Simulation summary

With DFT (LDA), we obtain for L10 MnGa in P4/mmm (at 9 GPa) a min. optical phonon freq. at Γ (imag. as negative) of 220.0 cm-1.
Calculations on AgIn2Sn2 in I4mm, no. 107 (-2.25% (001) biaxial strain) with DFT-PBEsol yield a DOS within ~0.2 eV of EF of 0.454 states/eV per atom.
Calculations on TaP in P-6m2 with DFT-PBEsol yield an elastic stiffness coefficient c33 of 447.9 GPa, an elastic stiffness coefficient c44 of 215.4 GPa, a Hill-averaged Poisson ratio of 0.243, a longitudinal wave speed cL in a polycrystal of 5.898 km/s, a polycrystalline transverse sound velocity of 3.435 km/s and a Debye temperature from elastic wave velocities of 455.1 K.
Calculations on NbC (niobium carbide) in P63mc, no. 186 with DFT-r2SCAN yield a mean atomic volume of 14 A^3/atom. In experiments on NbC (Fm-3m), the volume is 11.16 Å³/atom (diffraction).
With DFT-PBEsol, we obtain for MgZnO2 in P3m1 (-1% biaxial strain in the (0001) plane) a hole eff. mass (directional harmonic avg.) of 0.857 m0, a ΔE vs. the undeformed cell of 1.632 meV per atom and a mean in-plane stress σ∥ (positive = tensile) of -2.096 GPa.
With MACE-MPA-0 (machine-learned potential), we obtain for Ni2AsSb in P-6m2, no. 187 (at 2 gigapascals) a min. optical phonon freq. at Γ (imag. as negative) of 123.6 cm-1.
With DFT-PBE, we obtain for HfTaTi2Si4 in Pmm2, no. 25 a heat of formation of -0.4 eV per atom.
With HSE06@PBE, we obtain for SnSiO4 in P-421m a calculated smallest valence-to-conduction band gap at the same k-point of 3.586 eV.
Calculations on W4SSe7 in Pm, no. 6 with PBE+D3(BJ) yield a density of 9.344 g/cm^3, a nearest-neighbor distance averaged over all atoms of 2.502 Å, an a-axis length of 5.649 Å, a unit cell dimension b of 3.263 Å, a c-axis lattice parameter of 12.73 Å and an interaxial angle β in the conventional cell of 90.01 degrees.
Calculations on Co2Pt2PdNi in C2/m (at 3 GPa) with DFT-PBE yield a mean atomic volume of 13 A^3/atom.
Calculations on SrAuSi3 in I4mm, no. 107 with PET-MAD-S 1.6 (machine-learned potential) yield a mean atomic volume of 19 A^3/atom.
Calculations on MnFe2Ni9 in P4/mmm, no. 123 (+3% (110) biaxial strain) with DFT-r2SCAN yield a magnetization M of 1.3 μB/atom.
Calculations on In3P2As in P3m1, no. 156 with DFT-r2SCAN (remark: without LO-TO splitting) yield a highest phonon wavenumber at q = 0 (without LO–TO splitting) of 327 cm-1.
With optB86b-vdW, we obtain for Al2NP in P3m1, no. 156 (-0.75% (10-10) biaxial strain) a mean atomic volume of 15 A^3/atom.
Calculations on Cs2CuAlCl6 in P-3m1, no. 164 with PET-OMAD-S (machine-learned potential) yield a mean atomic volume of 26 A^3/atom.
With DFT-PBE, we obtain for Hf2PtNiSn2 in R3m, no. 160 (-1.5% (0001) biaxial strain) a calculated Eg of 0.6 eV.
Calculations on Pb3Si in P-4m2, no. 115 with DFT (LDA) yield a heat of formation of 0.4 eV per atom.
With DFT-r2SCAN, we obtain for stishovite (silica) a calculated smallest valence-to-conduction band gap at the same k-point of 6.515 eV. Experiment gives it an optical gap of 8.75 eV (single crystal, 290 K, optical absorption threshold).
Calculations on Bi2FeAlO6 in R3, no. 146 ([0001] axis strained uniaxially by +2.25%) with DFT-PBEsol (remark: not the ground state) yield a maximum spin magnetic moment on a single atom of 3.949 μ_B, a ΔE vs. the undeformed cell of 2.514 meV per atom and a longitudinal stress in uniaxial tension (+) or compression (−) of 3.377 GPa.
With CHGNet 0.3.0 (machine-learned potential), we obtain for LuIn3 in Pm-3m, no. 221 (-1.2% (001) biaxial strain) a mean atomic volume of 24 A^3/atom. In the lab, unstrained LuIn3 (Pm-3m) shows a volume of 23.59 Å³/atom (diffraction).
Calculations on rock-salt hafnium nitride in Fm-3m, no. 225 (at 6 gigapascals) with PBEsol+SOC yield a DOS within ~0.2 eV of EF of 0.290 states/eV per atom and a Fermi velocity averaged over the Fermi surface of 11.06 10⁵ m/s.
With SCAN, we obtain for Pb3VMnO8 in R3m, no. 160 a maximum spin magnetic moment on a single atom of 1.639 μ_B.
With PBE+U, we obtain for V2Al4O9 in Pbam, no. 55 a heat of formation of -3.0 eV per atom.
Calculations on BiSbS3 in C2, no. 5 (+2% (001) biaxial strain) with DFT-PBEsol yield a hole eff. mass (directional harmonic avg.) of 0.690 m0, a ΔE vs. the undeformed cell of 2.113 meV per atom and a mean in-plane stress σ∥ (positive = tensile) of 0.704 GPa.